DFT results

Task: estimate the r2SCAN with the coupling to phonons result for H₂N₆TiZr₆ in No. 166.
Answer: r2SCAN Sommerfeld coefficient 9.20 mJ/(mol K²)

Task: estimate the Boltzmann equation in r2SCAN+U, with Ag's mass set to 300 result for delafossite AgCoO₂ in No. 166 (temperature: 300, mass of: Ag, mass: 300.0).
Answer: r2SCAN+U Boltzmann-transport lattice thermal conductivity κ_lat at 300 K, averaged over x, y and z, with the mass of one element artificially changed 78.70 W/(m K), largest eigenvalue of the κl tensor at 300 K (Peierls–Boltzmann equation, r2SCAN+U, mass of one species rescaled) 99.34 W/(m K), lowest directional κL at 300 K (r2SCAN+U, phonon BTE, one element's mass altered) 37.42 W/(m K), κL,max/κL,min at 300 K with the mass of one element modified (r²SCAN+U, BTE) 2.65, isotopically pure κ_lat at 300 K (orientational average, phonon BTE, r²SCAN+U, mass substitution on one element) 80.11 W/(m K) and average frequency-normalised phonon broadening at 300 K from Boltzmann transport in r2SCAN+U with a modified mass for one element 0.52 %

Q: What does r²SCAN give for BeH₂ in No. 136?
A: The ρ_calc is 1.09 g/cm³, the signed distance to the hull of all other phases (positive above) is 155 meV per atom and the cohesive energy is 2.76 eV atom⁻¹.
When BeH2 (amorphous) is measured, the density is 0.65 g/cm³ (298 K).

Q: What does r²SCAN give for YTiNbO6 in P21/c?
A: The enthalpy of formation is -3.41 eV atom⁻¹.

Q: What does r2SCAN, at 300 K with vibrations give for LaO₄Ta in No. 13?
A: The vibrationally corrected r²SCAN volume at 300 K is 13.94 Å3/atom.
When LaO4Ta (Cmc21) is measured, the volume is 13.61 Å³/atom (diffraction).

Q: What does r²SCAN give for La₂O₇Sc₃ in No. 12?
A: The net magnetic moment μ is 0.00 μB per atom.

Task: estimate the PBEsol result for ZrTiPt2 in P-1.
Answer: enthalpy of formation -0.98 eV atom⁻¹

Task: estimate the r²SCAN result for ordered Ge₀.₁₂₅Si₀.₈₇₅O₂ in No. 65 (temperature: 300).
Answer: max. principal κL (300 K, BTE, r2SCAN) 77.00 W/(m K), isotropic average of the lattice thermal conductivity tensor at 300 K without isotopic disorder (phonon Boltzmann equation, r2SCAN meta-GGA) 50.04 W/(m K), four-phonon scattering rate of heat-carrying phonons normalized to their total rate at 300 K (Boltzmann equation, r2SCAN functional) 2.1 %, phonon MFP at 50% of cumulative κL at 300 K from the Boltzmann transport equation with r2SCAN 86.5 nm, BTE-calculated LTC along the a axis at 300 K using r2SCAN 33.77 W/(m K) and b-axis lattice thermal conductivity at 300 K from the Boltzmann transport equation with r2SCAN 35.78 W/(m K)

Q: What does HSE06+D3 give for Al₄Bi₂InSb₃ in No. 119?
A: The enthalpy of formation is -0.07 eV atom⁻¹.

Task: estimate the r²SCAN result for CuNi₃Si₄ in No. 6.
Answer: shear modulus G 69 GPa and E-modulus 181 GPa

Q: What does r2SCAN+D4 give for PSb in No. 36?
A: The B0 is 28 GPa.

Task: estimate the Ziman's formula (on r2SCAN's electron-phonon coupling, with PBEsol's spin-orbit correction) result for CMoNTa in No. 25 (spin-orbit: if heavy).
Answer: relative increase in electron-phonon resistivity with temperature at 300 K in r²SCAN (spin-orbit correction included, if any) 0.505 % per K

Q: What does r2SCAN+rVV10 give for zinc-blende AlP in No. 216 (temperature: 300)?
A: The c-axis κ_lat at 300 K from first-principles Boltzmann transport (r²SCAN) is 105.66 W/(m K).
When AlP (F-43m) is measured, the thermal conductivity is 90 W/(m K) (zincblende, 298 K).

Q: What does phonons alone in r2SCAN, at 300 K give for NiSi₂Tb in No. 63?
A: The electron λ_mfp (300 K, r2SCAN) is 8.3 nm.

Q: What does r2SCAN+U give for AuFeO₂ in No. 194?
A: The shear modulus G is 52 GPa and the E-modulus is 140 GPa.

Q: What does r²SCAN give for AcTiO3 in Pm-3m?
A: The net magnetic moment μ is 0.00 μB per atom.

Task: estimate the r2SCAN, intrinsic part, bands filled at 300 K result for η-Hf₃N₂.
Answer: r2SCAN SHC -365 ħ/e S/cm and unconventional spin Hall conductivity (r²SCAN, spin polarisation along the spin flow) 120 ħ/e S/cm

Task: estimate the r²SCAN result for the (011̄2) surface plane of AlB₄Mg₂O in No. 166.
Answer: WF 3.05 eV

Task: estimate the r²SCAN result for Zr2SnO2 in I4/mmm.
Answer: enthalpy of formation -2.35 eV atom⁻¹

Q: What does r²SCAN give for BCCo₂ in No. 38?
A: The average volume per atom is 7.8 Å3/atom.

Task: estimate the HSE06 result for O₆WY₂ in No. 60.
Answer: average volume per atom 12.8 Å3/atom
In the lab, O6WY2 (P212121) shows a volume of 13.01 Å³/atom (diffraction).

Q: What does r2SCAN+rVV10, from the Fermi surface give for BiSTe₂ in No. 63?
A: The directionally averaged Drude plasma energy is 5.99 eV.

Task: estimate the PBEsol result for Na₃O₇W₂ in No. 36 (wavelength: 633, thickness: 10).
Answer: lowest plasma energy Ep over electric-field directions 0.77 eV, intermediate principal plasma energy normalized to the largest 0.99, optical transmission window width above the lowest-energy plasmon 1.75 eV, optical reflectance for 633 nm light 6 %, −Re(ε)/Im(ε) at a wavelength of 633 nm 0.00 and lightness L* 37

Q: What does PBEsol give for CaIn₂NbTi₂ in No. 123?
A: The shear modulus G is 42 GPa and the E-modulus is 106 GPa.